First-principles data

DFT (LDA) run on tetragonal indium monotelluride (space group I4/mcm) finished: volume = 29.5 Å³/atom; vs measured: InTe (Fm-3m): volume 29.22 Å³/atom (diffraction)
r2SCAN0 run on monoclinic MgSeTeZn (space group Cc) finished: computed smallest direct gap = 3.752 eV